| Formula | Space group | Case | Theory | Result | measured |
|---|---|---|---|---|---|
| epsilon-FeSi | P213 | +0.8% biaxial strain in the (001) plane | SevenNet-l3i5 (machine-learned potential) | strain energy per atom 0.894 meV/atom; average in-plane stress (tensile positive) 1.622 GPa | - |
| RuRhAl2 | P4/mmm | - | MACE-MPA-0 (machine-learned potential) | lowest Γ-point phonon frequency excluding acoustic modes (imaginary reported as negative) 151.6 cm-1 | - |
| W3GeSi5 | Fmm2 | at 16 GPa | r2SCAN | volume 12.9 Å^3/atom | - |
| Al3Ga3In2N8 | Pm | -1% (001) biaxial strain | mBJ | direction-averaged hole mass m_h (harmonic mean) 0.844 m_0 | - |
| AlN | - | uniaxially strained by +0.5% along [1-100] | MEAM (force field) | volume 10.5 Å^3/atom | unstrained AlN (P63mc): volume 10.43 Å³/atom (diffraction) |
| ZnHg2Te3 | C2 | +2% (001) biaxial strain | RPBE+D3 | effective mass of electrons 0.26 m_0 | - |
| Mg7ZnO8 | P2/m | +3.6% shear strain between [100] and [010] | PBEsol | effective mass of electrons 0.34 m_0 | - |
| Zn2MgO3 | Cm | ordered Cm structure with 44% unlike-atom pairs | rigid-ion Morse (force field) | volume 11.8 Å^3/atom | - |